Calculated properties

- apatite-type V3Sr5O12F: G0W0@r2SCAN calculated electronic energy gap Eg in the G0W0 approximation 6.68 eV
- B20 RhGe: r²SCAN atomic volume 14.8 Å3/atom [measured: RhGe (Pnma): volume 15.01 Å³/atom (diffraction)]
- RuMnBaP2 (P4/nmm): r²SCAN modulus of rigidity (G) 42 GPa, Young's modulus E 107 GPa
- DyTiSi (P4/nmm): r²SCAN average energy of a set of vacancies 2.49 eV
- NiSi3P4 (I-42m): DD-RSH-CAM calculated bandgap energy 0.74 eV
- MnSr2Si2O7 melilite: r²SCAN B0 92 GPa
- AlGa3In28O48 (P-1): r²SCAN formation enthalpy -1.90 eV atom⁻¹
- Ca3Rh2P2 (Pbcm): HSE06 calculated bandgap energy 0.00 eV
- La11Y12SbO48 (Cm), (010) slab: r²SCAN E_surf 1.13 J m-2
- Ti2VO4 (Fdd2), neutral Ti vacancy, Ti-rich: r2SCAN+U defect formation enthalpy ΔHf 2.66 eV
- Ga2BeO4 (P21/m): r²SCAN total magnetic moment per atom 0.00 μ_B/atom
- RuBi8Lu7O32 (P1), (10-1) slab: r²SCAN E_surf 0.72 J m-2
- Ga2BaGeSe6 (P1): evGW0 from r2SCAN evGW0 direct band gap 3.40 eV [measured: Ga2BaGeSe6 (R3): band gap 2.81 eV]
- ZrHf12N7 (R-3), He interstitial (He_i): r²SCAN binding energy of an extra helium atom to the host lattice -2.87 eV, relaxation volume of one He interstitial 4.9 Å^3, Δμ_tot of the cell upon incorporation of a single He atom 0.00 Bohr magnetons
- Ni5GeP (P4/mmm): PBEsol formation enthalpy -0.46 eV atom⁻¹
- Ta15Zn8CuN32 (P1): r²SCAN atomic volume 11.8 Å3/atom